Calculations on Pd$_{5}$CdAs [P4/mmm, no. 123] (at the lattice parameters of Pd$_{5}$InAs) with vdW-DF-C09 yield a computed bandgap energy of 0.00 eV.

With r2SCAN, we obtain for PbZn$_{4}$S$_{4}$Te [R3m, no. 160] (at the lattice parameters of CdZn$_{4}$S$_{4}$Te) a computed bandgap energy of 0.44 eV.

Calculations on BaSnO$_{2}$ [Pmmn, no. 59] (at the lattice parameters of SrSnO$_{2}$) with DD-r²SCANH yield a computed bandgap energy of 2.35 eV.

With HSE06+D3(BJ), we obtain for SnS$_{2}$ [P4$_{2}$/nmc, no. 137] a computed bandgap energy of 2.13 eV. Experimentally, SnS2 (P-3m1) has a band gap of 2.28 eV (single crystal, XPS and inverse photoemission).

With r²SCAN+rVV10, we obtain for Sn$_{5}$Se$_{3}$Te$_{2}$ [Immm, no. 71] a computed bandgap energy of 0.00 eV.

Calculations on BN [Fmm2, no. 42] with evGW0@r²SCAN yield a computed bandgap energy of 5.21 eV. When BN (h-BN, P63/mmc) is measured, the band gap is 5.97 eV (approximate).

Calculations on BaGa$_{2}$SiIn [Fmm2, no. 42] with WC yield a computed bandgap energy of 0.00 eV.

Calculations on CsMgAgSe$_{2}$ [Cmme, no. 67] with LDA yield a computed bandgap energy of 1.93 eV.

With HSE06, we obtain for Rb2MgGeTe4 [I-42m] a computed bandgap energy of 1.62 eV.

With HSE06, we obtain for Pd$_{3}$AlGa$_{2}$O$_{6}$ [C2/m, no. 12] a computed bandgap energy of 0.00 eV.

With HSEsol, we obtain for MgZn3S2Se2 [R3m] a computed bandgap energy of 0.44 eV.

Calculations on 1T-SnSe2 [P-3m1] with rev-vdW-DF2 (remark: doubtful: two programs disagree under rev-vdW-DF2) yield a computed bandgap energy of 0.30 eV. As measured, it has a band gap of 1.0 eV (1T layered hexagonal (trigonal), optical absorption).

Calculations on Hg$_{3}$Zn$_{2}$Se$_{5}$ [Imm2, no. 44] with r²SCAN+D4 (remark: doubtful: the gap is so narrow that the bands may be crossed or inverted) yield a computed bandgap energy of 0.13 eV.

Calculations on In2Al2SbAs3 [P-4m2] (-1.5% uniaxial strain along [001]) with PBEsol yield a computed bandgap energy of 0.34 eV.

Calculations on Cs2PtI2Br2 [Pmm2] with r2SCAN yield a computed bandgap energy of 1.81 eV.

Calculations on LaSn$_{2}$ [P-3m1, no. 164] with HSE06 yield a computed bandgap energy of 0.00 eV.